With DFT-PBEsol, we obtain for Sc5S7 (scandium sulfide) (C2/m, No. 12) an elastic shear modulus of 48 GPa and a Young's modulus of 123 GPa.
Calculations on Ti2NiSi2 (C2/m) with DFT-r2SCAN yield an elastic shear modulus of 80 GPa and a Young's modulus of 207 GPa.
With DFT-r2SCAN, we obtain for Ca4Se3 (calcium selenide) (R-3m, No. 166) an elastic shear modulus of 24 GPa and a Young's modulus of 61 GPa.
Calculations on K2SnSe3 (potassium tin selenide) (P-1, No. 2) with r2SCAN+rVV10 yield an elastic shear modulus of 8 GPa and a Young's modulus of 21 GPa.
With DFT-r2SCAN, we obtain for Hf3SiC (Cmcm) an elastic shear modulus of 107 GPa and a Young's modulus of 265 GPa.
Calculations on Mg5Pd6Ag4Si16 (magnesium palladium silver silicide) (F-43m, No. 216) with DFT-r2SCAN yield an elastic shear modulus of 47 GPa and a Young's modulus of 124 GPa.
Calculations on KNa2ErI6 (potassium sodium erbium iodide) (C2, No. 5) with r2SCAN+rVV10 yield an elastic shear modulus of 7 GPa and a Young's modulus of 17 GPa.
With r2SCAN+rVV10, we obtain for AlSb (P63/mmc) an elastic shear modulus of 25 GPa and a Young's modulus of 67 GPa. When AlSb (F-43m) is measured, the shear modulus is 31.9 GPa and the Young's modulus is 83 GPa (polycrystal, 298 K).
Calculations on MgAlCrO4 spinel (Imma, No. 74) with r2SCAN+U yield an elastic shear modulus of 94 GPa and a Young's modulus of 242 GPa.
With DFT-r2SCAN, we obtain for Ba2NiRuO6 (barium nickel ruthenium oxide) (Fm-3m, No. 225) an elastic shear modulus of 69 GPa and a Young's modulus of 179 GPa.
Calculations on thorium digermanide (Cmmm, No. 65) with DFT-r2SCAN yield an elastic shear modulus of 55 GPa and a Young's modulus of 138 GPa.
Calculations on 1T-manganese(IV) oxide with r2SCAN+U yield an elastic shear modulus of 43 GPa and a Young's modulus of 104 GPa.
With r2SCAN+rVV10, we obtain for the La-Th compound LaTh (P4/mmm, No. 123) an elastic shear modulus of 28 GPa and a Young's modulus of 67 GPa.
With DFT-r2SCAN, we obtain for the Hf-W-Re compound Hf2W3Re2 (I4/mmm, No. 139) an elastic shear modulus of 120 GPa and a Young's modulus of 309 GPa.
With DFT-r2SCAN, we obtain for the Mg-V-Rh compound Mg5VRh6 (Cmmm, No. 65) an elastic shear modulus of 72 GPa and a Young's modulus of 184 GPa.
With r2SCAN+rVV10, we obtain for Y3Ag4Ge4 (yttrium silver germanide) (Immm, No. 71) an elastic shear modulus of 55 GPa and a Young's modulus of 140 GPa.
Calculations on Pb3CrO6 (lead chromium oxide) (P21/m, No. 11) with r2SCAN+U yield an elastic shear modulus of 16 GPa and a Young's modulus of 42 GPa.
With DFT-r2SCAN, we obtain for B3 O6 Sb1 (C2, No. 5) an elastic shear modulus of 40 GPa and a Young's modulus of 98 GPa.
Calculations on the Ca-Bi compound CaBi3 (Pm-3m, No. 221) with r2SCAN+rVV10 yield an elastic shear modulus of 10 GPa and a Young's modulus of 29 GPa.
Calculations on scandium sesquiselenide (Pnma, No. 62) with r2SCAN+rVV10 yield an elastic shear modulus of 35 GPa and a Young's modulus of 90 GPa.
With r2SCAN+rVV10, we obtain for strontium thioaluminate (Cccm, No. 66) an elastic shear modulus of 27 GPa and a Young's modulus of 67 GPa.
With r2SCAN+rVV10, we obtain for MgBe2As2 (magnesium beryllium arsenide) (P-3m1, No. 164) an elastic shear modulus of 54 GPa and a Young's modulus of 132 GPa.
With DFT-r2SCAN, we obtain for the Mg-Zn-Al compound Mg2ZnAl3 (R-3m, No. 166) an elastic shear modulus of 27 GPa and a Young's modulus of 71 GPa.
With DFT-r2SCAN, we obtain for C1 Si1 Th1 W2 (Cmcm, No. 63) an elastic shear modulus of 89 GPa and a Young's modulus of 234 GPa.